First-principles data

compound, symmetry, system, observed, functional, remark, result
CdZnO2, R3m, "neutral O self-interstitial, simulation box of 28 atoms", -, PBEsol, -, displacement d_max of the most displaced host atom 0.871 Å
MgZrRuIn(110) slab, P4mm, film thickness 9.3 Å, -, optB88-vdW, doubtful: it includes the strain energy of another functional's geometry, specific surface energy 1.48 J m⁻²
GaAlAsSb(11-20) slab, R3m, film thickness 12.6 Å, -, HSE06, -, IP 5.22 eV
GaAlNP(11-20) slab, P3m1, film thickness 3.5 Å, -, optB86b-vdW, doubtful: it includes the strain energy of another functional's geometry, specific surface energy 0.56 J m⁻²
Pb, -, "(0001) film, roughly 12 Å in thickness, outermost Pb sites occupied by Li", -, PW91, -, E_vac − EF 3.21 eV
Pd, Fm-3m, -, volume = 14.75 Å³/atom (diffraction), PET-OMAD-S (machine-learned potential), -, mean atomic volume 14.5 Å³/atom
V2N(110) slab, I4_1/amd, film thickness 7.0 Å, -, vdW-DF2, -, specific surface energy 2.51 J m⁻²
Ga2AlAs3(010) slab, Imm2, film thickness 18.1 Å, -, r2SCAN+D3(BJ), -, theoretical minimum direct band gap 1.663 eV
gamma-GaSe, R3m, under -1% of biaxial strain in the (0001) plane, "unstrained GaSe (γ, R3m): a = 3.755, c = 23.92 Å", PBE+D3(BJ), -, cell parameter a 3.742 Å; lattice parameter c 23.99 Å
HfTiO4, -, "(100) film, about 8 Å thick, with S for the outermost O", -, r2SCAN, -, IP 7.65 eV
bcc Fe(111) slab, -, film thickness 4.0 Å, "work function = 4.81 eV (bcc, single crystal, (111) face, photoemission)", PBEsol, -, E_vac − EF 4.02 eV
WMoSe4, P-6m2, -, "Mo0.5W0.5Se2 (monolayer, P63/mmc): optical gap = 1.57 eV (monolayer, 300 K, photoluminescence)", PBE+D3(BJ), -, theoretical widest band gap in the vicinity of the Fermi level 0.772 eV; theoretical energy of the lowest unoccupied state relative to the highest occupied state 0.772 eV
HfSiC2, R3m, "neutral Hf vacancy, 28-atom cell", -, r2SCAN, -, average outward breathing displacement of the defect's nearest neighbours 0.013 Å; displacement d_max of the most displaced host atom 0.214 Å
CaSi2, P4332, "neutral Ca vacancy, 24-atom cell", -, PBE, doubtful, net μ_spin per cell 0.486 μ_B; max. atomic spin moment ms 0.012 μ_B
YGa2, P6/mmm, "Al substituting for Ga, 1 in 16", -, vdW-DF-cx, doubtful: it includes the strain energy of another functional's geometry, substitution energy E_sub 0.32 eV
AlNbO4(010) slab, Cmmm, film thickness 6.6 Å, -, MACE-MPA-0 (machine-learned potential), -, specific surface energy 0.32 J m⁻²
Cd4MnTe5, I-4, "neutral missing Te atom (next to 4 Cd), simulation box of 30 atoms", -, PBEsol, -, net μ_spin per cell 15 μ_B; max. atomic spin moment ms 4.183 μ_B
WGeSi, -, "(110) film, roughly 9 Å in thickness, outermost Ge sites occupied by C", -, PBE, -, mean distance to the closest neighbouring atom 2.207 Å; thickness d from the bottommost to the topmost atom 7.340 Å; nearest-neighbour separation between a substitutional atom and the host film 1.874 Å
SrCaSi, Pnma, "As substitutional on Si, As doping level: 25%", -, r2SCAN, -, theoretical widest band gap in the vicinity of the Fermi level 0.678 eV; theoretical energy of the lowest unoccupied state relative to the highest occupied state 0.000 eV
FeScO3, R32, "neutral missing Sc atom, simulation box of 40 atoms", -, BLYP, -, net μ_spin per cell 3 μ_B; max. atomic spin moment ms 3.663 μ_B
cubic Laves phase ScIr2, -, "neutral missing Sc atom, 24-atom cell, Ir-rich growth conditions", -, PBEsol, -, energy of formation 2.03 eV
1T-HfS2, P-3m1, "sheet, 1-layer", -, optB86b-vdW, -, electron affinity 5.27 eV
GaAl2N3, P3m1, "neutral Al-on-Ga antisite defect (site 1 of 2), 48-atom simulation cell, with respect to the elemental phases", -, r2SCAN, doubtful: it includes the strain energy of another functional's geometry, energy of formation -2.06 eV
low cristobalite (SiO2), -, "Sb substitutional on Si, 1 of 8 replaced", -, PET-OMat-S (machine-learned potential), -, substitution energy E_sub 5.99 eV